Simulation summary

With HSE06, we obtain for a (100) slab of Cd₂Zn₃S₄Se [Imm2, orthorhombic] (film 5.9 angstroms in thickness) a VBM depth below vacuum of 6.35 eV.
Calculations on a neutral Ni vacancy in Fe3Co4Pt2Ni [P4mm] (40-atom cell) with PBEsol yield a density of states N(E) averaged over approximately EF ± 0.4 eV of 0.936 states/eV per atom, a spin polarization near the Fermi level of -53.92 %, a total spin magnetic moment of the cell of 66.59 Bohr magnetons and a maximum site-projected spin moment of 2.841 Bohr magnetons.
Calculations on a (110) slab of La₈Ag₂Al [C2/m, monoclinic] (film 4.9 angstroms in thickness) with HSE06 yield a work function of 2.82 eV.
Calculations on Y₃CTe [Cmcm, orthorhombic] with r2SCAN yield a formation energy per atom of -0.95 eV/atom.
With r2SCAN, we obtain for Zr₅TaRu₈Ga₂ [P2/m, monoclinic] a unit-cell edge length a of 7.802 angstrom, a b-axis lattice constant of 4.500 angstrom, a c of 7.806 angstrom, a theoretical density of 10.19 g/cm^3, a mean nearest-neighbour distance of 2.705 angstrom and a ∠(a, c) of the conventional cell of 109.5 degrees.
Calculations on a sheet of Sn2HfSiO6 [R3] (4 layers) with LDA yield a computed Eg^dir of 2.804 eV.
Calculations on a neutral missing bismuth atom (VBi) in Hf₆SiBi₂ [P31m, trigonal] (simulation box of 27 atoms) with r2SCAN yield a density of states N(E) averaged over approximately EF ± 0.4 eV of 0.553 states/eV per atom.
Calculations on a neutral missing chlorine atom (VCl) in CsRbHOCl [Cm, monoclinic] (simulation box of 30 atoms) with r2SCAN+D4 yield a computed largest Eg near the Fermi energy of 2.601 eV and a computed gap between the highest occupied and lowest unoccupied levels of 0.381 eV.
Calculations on CdYCu [P6̄2m, hexagonal] with PBEsol yield a density of states N(E) averaged over approximately EF ± 0.4 eV of 0.708 states/eV per atom and an ω_max(Γ) of the simulation cell of 189.9 1/cm.
With PET-OMAD-S (machine-learned potential), we obtain for CuAu-ordered copper indium disulfide [P4̄m2, tetragonal] a formation energy per atom of -0.51 eV/atom. In the lab, CuInS2 (I-42d) shows a formation enthalpy of -222 kJ/mol (give or take 0.034, from 902 to 1,110 K, by Knudsen-cell mass spectrometry).
Calculations on a (101̄0) slab of RbLi₂SbBr₆ [R3̄, rhombohedral] (film 7.9 angstroms in thickness) with EV93 yield a computed energy gap of 1.83 eV.
With CHGNet 0.3.0 (machine-learned potential), we obtain for SrCa₃FePtO₈ [Amm2, orthorhombic] a mean atomic volume of 13.2 A^3/atom.
With HSE06, we obtain for TaNb₃Mo [P1̄, triclinic] a computed energy gap of 0.00 eV.
With HSE06, we obtain for a (110) film of Pd₈Cu (approx. thickness: 12 Å, orientation: {100} (parent cubic basis)) a density of states N(E) averaged over approximately EF ± 0.2 eV of 0.791 states/eV per atom.
Calculations on SrRh₂As₂ [P2₁/c, monoclinic] with r2SCAN+SOC yield a density of states N(E) averaged over approximately EF ± 0.4 eV of 0.397 states/eV per atom.
With MACE-MPA-0 (machine-learned potential), we obtain for Mg₆La₃Zn₃AsP₈ [P321, trigonal] (distant dopant pair) (remark: doubtful: the cell, or its vacuum, may be too small for this result) a pair association energy (negative favors association) of -0.010 eV.
Calculations on the (010) surface of Hg2SeTe [Pmn21] (9.0 Å film) with LAK (remark: doubtful: it includes the strain energy of another functional's geometry) yield a surface formation energy of 0.11 J/m².
With r2SCAN, we obtain for a neutral silicon antisite on the nickel site (SiNi) (next to 8 Ni and 2 Si) in YNi₁₁Si [C2/m, monoclinic] (pure-element reservoirs, 26-atom supercell) (remark: doubtful) an E_f of -0.87 eV.
Calculations on a tin-on-zirconium substitution (SnZr) in ZrTi₂TaN₄ [P2/m, monoclinic] (1/4 substitution) with r2SCAN-L (remark: doubtful: it includes the strain energy of another functional's geometry) yield a substitution energy E_sub of 6.27 eV.
Calculations on a neutral missing carbon atom (VC) in Sc₄CSe₃ [Cmmm, orthorhombic] (pure-element reservoirs, 32-atom supercell) with HSE06 (remark: doubtful: it includes the strain energy of another functional's geometry) yield an E_f of 2.14 eV.
Calculations on Zr₃N [P3̄1c, trigonal] with MACE-MPA-0 (machine-learned potential) yield a formation energy per atom of -0.92 eV/atom.
Calculations on a neutral Nb vacancy (site 4 of 5) in Nb14VPt [P4/mmm] (32-atom cell) with PBEsol yield a density of states N(E) averaged over approximately EF ± 0.4 eV of 1.036 states/eV per atom.
With LDA, we obtain for the (110) surface of PdSeI2 [P-1] (10.7 Å film) a computed energy gap of 0.52 eV.
With LDA, we obtain for neutral interstitial sulfur (Sᵢ) in Cs₂Ni₃S₄ [Fmmm, orthorhombic] (simulation box of 36 atoms) a computed largest Eg near the Fermi energy of 0.646 eV and a computed gap between the highest occupied and lowest unoccupied levels of 0.646 eV.